First-principles data

pyrite-type GeN₂, S incorporated on the Ge sublattice (S_{Ge}), 1/8 substitution / r2SCAN meta-GGA / substitutional energy: 4.8 eV
Au5Ag2In6Sb2 (P1), Ge substituting for In (site 4 of 6), 1 in 12 / r²SCAN+SOC (remark: doubtful: it includes the strain energy of another functional's geometry) / substitutional energy: 0.9 eV
In₂AlPAs₂ (P3m1, #156), Ge incorporated on the As sublattice (Ge_{As}) (site 3 of 4), 1/16 substitution / HSE06 hybrid DFT (remark: doubtful: a missing or small moment may come from starting with too little spin, or none) / total magnetization of the cell: 0.000 Bohr magnetons / largest local magnetic moment (spin contribution): 0.000 Bohr magnetons
Au5Zn2Ga2 (C2/m), (110) surface, 7.8 Å film / HSE06 hybrid DFT / DOS within ~0.2 eV of E_F: 0.277 states/eV per atom
Cd₃Zn₅Te₈ (Pmm2, #25), Cl incorporated on the Te sublattice (Cl_{Te}) (site 5 of 6), 1/16 substitution / DFT (PBEsol) (remark: doubtful) / substitutional energy: 0.2 eV
(11-20)-oriented InSiO₃ surface (P-31m, #162), film thickness 4.8 Å / DFT (PBEsol) / electron affinity: 4.8 eV
RbMgCl₃ (P6₃/mmc, #194), neutral Rb vacancy defect (Vac_{Rb}) (site 2 of 2), 40 atoms/cell / DFT (PBEsol) (remark: doubtful: the moment doesn't fit the electron count, so bands are partly filled on this k-mesh) / total magnetization of the cell: 0.843 Bohr magnetons / largest local magnetic moment (spin contribution): 0.133 Bohr magnetons
(11-20)-oriented NbCu₂ surface (P6/mmm, #191), film thickness 4.2 Å / HSE06 hybrid DFT (remark: doubtful: it includes the strain energy of another functional's geometry) / surface energy: 2.0 J m⁻²
HfZr2Zn3 (P4/mmm), (110) surface, 4.6 Å film / AM05 (remark: doubtful: the cell's symmetry or starting geometry may have kept it from a lower structure) / DOS within ~0.2 eV of E_F: 1.482 states/eV per atom
Ba2Cu4Zn5 (C2/m) / DFT (PBEsol) / V/N: 20 Å³/atom
Ti₂Pt₂GaSb (I-42d, #122) / PET-OMat-S+D3(BJ) (machine-learned potential) (remark: without LO-TO splitting) / top zone-centre optical mode: 294 cm-1
ferroelectric LiNbO3 (R3c) / SevenNet-0+D3(BJ) (machine-learned potential) / V/N: 11 Å³/atom; vs experiment: volume = 10.62 Å³/atom (300 K, diffraction)